Simulation summary

| formula | symmetry | case | functional | remark | highest-frequency Γ mode without LO–TO splitting [cm⁻¹] | experiment |
|---|---|---|---|---|---|---|
| IrRh₂Sb | I4/mmm | same cell size and shape as Rh₂CoSb | GGA-PBEsol | without LO-TO splitting | 243 | - |
| Na2MnSnCl6 | R3 | on the lattice of Na2MnSnBr6 | GGA-PBEsol | without LO-TO splitting | 228 | - |
| BrCl₂I | P1̄ | at 8 gigapascals | r²SCAN+D3(BJ) | without LO-TO splitting | 332 | - |
| B1 InN | - | -2.4% equibiaxial strain in (110), other strain components zero | r²SCAN | without LO-TO splitting | 365 | InN (F-43m): highest zone-centre phonon 457 cm⁻¹ (film, Raman scattering) |
| Cu₂Se₃Si | Imm2 | - | GGA-PBEsol | without LO-TO splitting | 414 | - |
| AgF₆KZr | P312 | - | HSE12+SOC | without LO-TO splitting | 574 | - |
| double perovskite Ba₂MgO₆Te | - | - | PET-OMAD-S (machine-learned potential) | without LO-TO splitting | 704 | highest zone-centre phonon 724 cm⁻¹ (powder, Raman) |
| B2 RuSi | - | shear strain of +1.12% between the [110] and [001] directions | r²SCAN | without LO-TO splitting | 249 | - |
| As₃Ga₅N₂ | I4̄m2 | - | r²SCAN | without LO-TO splitting | 490 | - |
| IrSb3 | Im-3 | -1.6% biaxial strain in the (111) plane | GGA-PBEsol | without LO-TO splitting | 223 | - |
| Sn6SiO8 | F-43m | - | HISS | without LO-TO splitting | 856 | - |
| CsYSTe | R3m | - | GGA-PBEsol | without LO-TO splitting | 231 | - |